HfNbS4 (hafnium niobium sulfide), neutral vacant S site (next to 2 Hf and 1 Nb) in a sheet, 36-atom simulation cell, biaxially strained in-plane by +1% / LDA (remark: doubtful) / work function: 5.65 eV
krutaite (copper diselenide), (110)-oriented surface, 6.6 Å thick film / PBE / work function: 5.08 eV
PtIrGeSi(010) (P2_1/m, #11), 7.2 Å thick film / PBEsol / work function: 4.85 eV
intermetallic PtSn4(001) (Ccce, #68), 9.6 Å thick film / PBEsol / work function: 4.35 eV; vs experiment: PtSn4 (orthorhombic PtSn4, Ccce): work function 4.7 eV (film, (010) face, photoemission secondary electron cut-off)
intermetallic TiAl2(010) (Cmmm, #65), 6.1 Å thick film / PBEsol / work function: 4.31 eV
MoSeTe (P21/m), sheet, 2 layers / LDA / work function: 4.95 eV
tetrataenite (FeNi), (110)-oriented surface, 7.0 Å thick film / PBEsol / work function: 4.73 eV
ZrTaC2 (zirconium tantalum carbide) (P4/mmm, #123), (110)-oriented surface, 9.2 Å thick film / PBEsol / work function: 3.56 eV
ordered W0.5Mo0.5Si2(110) (C2/m, #12), 11.9 Å thick film / PBE / work function: 5.00 eV
CrB, (001) film, about 7 Å thick, with W for the outermost Cr / r²SCAN (remark: doubtful) / work function: 4.29 eV
intermetallic Cu2NiSn(001) (Cmcm, #63), 8.6 Å thick film / PBEsol / work function: 4.68 eV
ordered PtGe0.5Si0.5, slab cut parallel to the (100) plane, ~7 Å thick, indexed on the ordered crystal's axes, outermost Ge replaced by Pb / LDA / work function: 4.67 eV